At the PBE+U level, Li3GdCl6 (space group C2/c, #15) shows a mean atomic volume of 23.2 Å3/atom.

According to DFT-PBEsol, RuMoNiSi6 (space group I4mm, #107) (under 4.5 GPa) has a mean atomic volume of 14.0 Å3/atom.

According to DFT-PBEsol, In2Ga2As3Sb (space group R3m, #160) has a mean atomic volume of 26.9 Å3/atom.

At the CHGNet 0.3.0 (machine-learned potential) level, NaLiNb2O6 (space group R3, #146) (-1% equibiaxial strain in (0001)) shows a mean atomic volume of 11.9 Å3/atom.

According to DFT-PBEsol, SnNbH4 (space group R-3m) has a mean atomic volume of 8.6 Å3/atom.

At the MACE-MPA-0 (machine-learned potential) level, Ag7MnAs4 (space group P-42m, #111) shows a mean atomic volume of 21.2 Å3/atom.

At the PET-MAD-S 1.6 (machine-learned potential) level, ThCr2Si2-type LaPd2As2 (+3% equibiaxial strain in (001)) shows a mean atomic volume of 20.1 Å3/atom.

According to PBE+D3(BJ), wurtzite AlP has a mean atomic volume of 20.3 Å3/atom.

According to DFT-PBEsol, Cd4Mg2SeS5 (space group P3m1) has a mean atomic volume of 24.5 Å3/atom.

At the DFT-PBE level, TiRe (space group Cmmm, #65) shows a mean atomic volume of 15.2 Å3/atom. In the lab, TiRe (Pm-3m) shows a volume of 15.16 Å³/atom (diffraction).

At the SevenNet-l3i5 (machine-learned potential) level, YSc2In2N5 (space group Imm2, #44) (uniaxial strain ε = -0.5% along [100]) shows a mean atomic volume of 12.8 Å3/atom.

According to PBE+D3(BJ), NbMoS4 (space group P-6m2, #187) has a mean atomic volume of 17.9 Å3/atom.

According to MACE-MPA-0 (machine-learned potential), Mn3GeC (space group Pm-3m, #221) has a mean atomic volume of 11.5 Å3/atom. Experimentally, Mn3GeC (I4/mcm) has a volume of 11.68 Å³/atom (diffraction).

According to DFT-PBEsol, ordered Ga0.8Al0.2N (space group R3m, #160) has a mean atomic volume of 11.2 Å3/atom.

According to PET-OMat-S (machine-learned potential), Cu2InAlSe4 (space group I-4) has a mean atomic volume of 23.7 Å3/atom.

According to r2SCAN+D3(BJ), TaNbSeSTe2 (space group P3m1, #156) (under 8 GPa) has a mean atomic volume of 21.1 Å3/atom.

At the PET-MAD-S 1.6 (machine-learned potential) level, KSnO3 (space group P4mm, #99) shows a mean atomic volume of 16.4 Å3/atom.

According to DFT-PBEsol, NiAs-type AlAs (space group P63/mmc) has a mean atomic volume of 18.1 Å3/atom. In the lab, AlAs (F-43m) shows a volume of 22.67 Å³/atom (diffraction).

At the r2SCAN+D3(BJ)-ATM level, B6N5P (space group Cm, #8) (+1% equibiaxial strain in (010)) shows a mean atomic volume of 6.9 Å3/atom.

At the PW91 level, CuPt-ordered InP0.5As0.5 (space group R3m, #160) (+1.5% equibiaxial strain in (0001)) shows a mean atomic volume of 29.0 Å3/atom.

According to DFT-PBEsol, TiMoIr4 (space group F-43m, #216) has a mean atomic volume of 15.4 Å3/atom.

According to MACE-MPA-0 (machine-learned potential), KLiTa2O6 (space group R3, #146) (under 3 GPa) has a mean atomic volume of 12.4 Å3/atom.

At the DFT-PBE level, LaBiAl2O6 (space group P-3m1) shows a mean atomic volume of 13.5 Å3/atom.

According to GFN1-xTB (tight binding), GeSi5N8 (space group I-4) (+1% biaxial strain in the (001) plane) has a mean atomic volume of 10.8 Å3/atom.